Computed values

compound  space group  case  theory  remark  result  observed
BeHfSi  P63/mmc, hexagonal  -  DFT (PBEsol)  -  elastic constant C44 148.2 GPa; Poisson's ratio (Hill average) 0.181; longitudinal speed of sound in a polycrystal 6.113 km/s; transverse speed of sound in a polycrystal 3.815 km/s; elastic Debye temperature 521.7 K  -
zinc-blende BP  F-43m  -  MS2  -  volume 11.6 Å³/atom  volume 11.68 Å³/atom (diffraction)
diyttrium carbide  R-3m, rhombohedral  +3% strain applied along the [0001] axis  DFT (PBEsol)  -  volume 22.8 Å³/atom  unstrained Y2C (R-3m): volume 22.71 Å³/atom (diffraction)
C15 LaPt2  -  -  DFT (PBEsol)  -  volume 19.4 Å³/atom  volume 19.63 Å³/atom (diffraction)
antifluorite rubidium telluride  -  -3% strain applied along the [001] axis  DFT-LDA  -  volume 46.4 Å³/atom  -
ordered Ga0.5Al0.5N  R3m, rhombohedral  +0.5% strain applied along the [1-100] axis  DFT (PBEsol)  -  longitudinal speed of sound in a polycrystal 8.506 km/s; transverse speed of sound in a polycrystal 4.852 km/s; elastic Debye temperature 722.4 K  -
NbRu2  I4/mmm, tetragonal  -  DFT (r2SCAN)  -  volume 15.1 Å³/atom  -
In2GaAs3  P-3m1, trigonal  -  DFT (PBEsol)  -  volume 21.3 Å³/atom  -
NiRuCu2  I4/mmm, tetragonal  -  DFT (PBE)  -  net magnetic moment 0.49 μB/atom  -
WNbMo2  Fm-3m, cubic  -  DFT (PBEsol)  -  bulk modulus 267 GPa  -
InGa2AlAs4  P-4m2, tetragonal  -  GFN1-xTB (tight binding)  -  volume 23.9 Å³/atom  -
berndtite (tin(IV) sulfide)  P-3m1, trigonal  +0.5% equibiaxial strain in (0001)  PBE+D3(BJ)  -  volume 22.6 Å³/atom  -
alpha-GeTe  R3m  -3% biaxial strain in the (0001) plane, other dimensions held  DFT (PBEsol)  -  energy relative to the unstrained cell 20.25 meV/atom; mean in-plane stress, positive in tension -4.338 GPa  -
Hf2Ge  I4/mcm, tetragonal  -  MACE-MPA-0 (machine-learned potential)  -  volume 19.4 Å³/atom  -
rock-salt sodium hydride  -  -  DFT (PBEsol)  -  bulk modulus 24 GPa  bulk modulus 19 GPa (NaCl)
antiperovskite Ca3NSb  -  in the unit cell of Ca3NBi  DFT-LDA  -  hole mass (harmonic mean over directions) 0.146 m_e  -
Ti2HfC3  I4/mmm, tetragonal  -  DFT (r2SCAN)  -  density of states within about 0.2 eV of the Fermi level 0.125 states/eV per atom; Drude plasma energy (mean over directions) 3.246 eV; Drude plasma energy (in the basal plane) 3.109 eV; resistivity times mean free path, ρλ (mean over directions) 28.75 10⁻¹⁶ Ω m²; resistivity times mean free path, ρλ (in the basal plane) 31.23 10⁻¹⁶ Ω m²; resistivity times mean free path, ρλ (along c) 24.82 10⁻¹⁶ Ω m²  -
beta-silicon carbide  -  -2% strain applied along the [110] axis  revPBE+D3(BJ)  doubtful  hole mass (harmonic mean over directions) 0.514 m_e  unstrained SiC (3C, F-43m): hole mass 0.45 m_e
CuAu-ordered In0.5Ga0.5Sb  P-4m2, tetragonal  -  DFT (PBEsol)  -  volume 31.5 Å³/atom  -
rock-salt sodium fluoride  -  -  GW (G0W0 from PBE)  -  calculated band gap 10.63 eV  band gap 11.5 eV (approximate)
β1-trinickel silicide  -  pressurized to 1.5 GPa  DFT (r2SCAN)  doubtful  density of states within about 0.2 eV of the Fermi level 0.465 states/eV per atom  -
BiIn2  Fm-3m, cubic  in the unit cell of AuIn2  DFT (PBEsol)  -  mean Fermi velocity 7.944 10⁵ m/s  -
rock-salt niobium monocarbide  -  -  DFT (PBEsol)  -  formation energy -0.64 eV/atom  formation enthalpy -140.6 kJ/mol (face-centred cubic)
hexagonal close-packed zinc  -  -  DFT (PBE)  -  bulk modulus 67 GPa  bulk modulus 69.4 GPa (hcp, polycrystal, 293 K)